DFT results

1. InZnAs₂ (P2/m): HSE06 theoretical band gap 0.0 eV
2. Rb2NaAgTiS4 (C222), on the lattice of Rb2NaAgTiSe4: r²SCAN mean distance to the nearest neighbour 2.670 Å, mean distance from the S site to its 3 nearest neighbours 2.564 Å
3. Rh₇Ga (Fm3̄m): r2SCAN+rVV10 energy of formation -0.2 eV/atom
4. Ca₂TeF₂ (I4/mmm): PBEsol energy of formation -3.0 eV/atom
5. TiIrPt₂ (P4/mmm): rev-vdW-DF2 density of states within about 0.4 eV of the Fermi level 0.511 states/eV per atom
6. MgB₂C₂ (Pnnm), shear strain of +3.6% between the [010] and [001] directions: SCAN0 (remark: doubtful: the step to a band edge, which was taken from another method's bands, may not hold here) theoretical band gap 3.1 eV
7. B₄N₂AsP (Pm), external pressure of 1.5 GPa: GFN1-xTB (tight binding) (remark: without LO-TO splitting) top optical phonon 976 cm-1
8. VPd2 (Cmcm): MACE-MPA-0 (machine-learned potential) shear modulus (Hill average) 54.71 GPa, Young's modulus (Hill average) 147.1 GPa, Poisson's ratio (Hill average) 0.344, longitudinal speed of sound in a polycrystal 4.825 km/s, transverse speed of sound in a polycrystal 2.351 km/s, elastic Debye temperature 320.6 K
9. Pd₂AgGa (I4/mmm): PET-OMat-S (machine-learned potential) lowest optical phonon at the zone centre (negative if imaginary) 108.0 cm⁻¹
10. Cd₄HgS₃Se₂ (Imm2): PBEsol transverse speed of sound in a polycrystal 1.690 km/s, elastic Debye temperature 191.1 K
11. Ti₂S₄Br₃Cl (P1): SevenNet-0+D3(BJ) (machine-learned potential) shear modulus (Hill average) 9.18 GPa, Young's modulus (Hill average) 24.05 GPa, Poisson's ratio (Hill average) 0.310
12. Ca₂MgN₂ (C2/m), using the Ca₂MnN₂ cell parameters: optB88-vdW (remark: doubtful: the gap is so narrow that the bands may be crossed or inverted) theoretical band gap 0.1 eV
13. Ga₄SeSTe₄ (P1): GAM volume 33 Å³/atom
14. Mg2Sc2Au2AgZn (P-4m2): PET-MAD-S 1.6 (machine-learned potential) energy of formation -0.6 eV/atom
15. Mo₅Ru (P4/mmm), using the Ta₅Ru cell parameters: LDA+SOC density of states within about 0.2 eV of the Fermi level 1.142 states/eV per atom
16. YMnF₆ (Fm3̄m): LDA theoretical band gap 0.0 eV
17. BiSeBr (P63mc), +2.25% biaxial strain in the (0001) plane, other dimensions held: RS-DDH+SOC theoretical smallest direct gap 1.246 eV; vs observed: BiSeBr (Pnma): smallest direct gap 1.54 eV (film, room-temperature photoluminescence peak)
18. Ga₄Al₃PAs₆ (R3m), -3% [0001] uniaxial strain: r²SCAN (remark: without LO-TO splitting) top optical phonon 418 cm-1
19. Sr₂IrPtC₂ (Pmmm): MACE-MPA-0 (machine-learned potential) volume 21 Å³/atom
20. TeSePtS₆ (Cm): rVV10 volume 23 Å³/atom
21. Sr₂IrH₅ (I4mm): PET-OMAD-S (machine-learned potential) (remark: without LO-TO splitting) top optical phonon 1938 cm-1
22. Ag₂ZnPbTe₄ (I4̄2m), external pressure of 1 GPa: r2SCAN+SOC density of states within about 0.2 eV of the Fermi level 0.240 states/eV per atom
23. NiGaSn (F4̄3m): PBEsol energy of formation -0.3 eV/atom
24. W2NiAl3 (R-3m): PBEsol (remark: without LO-TO splitting) top optical phonon 602 cm-1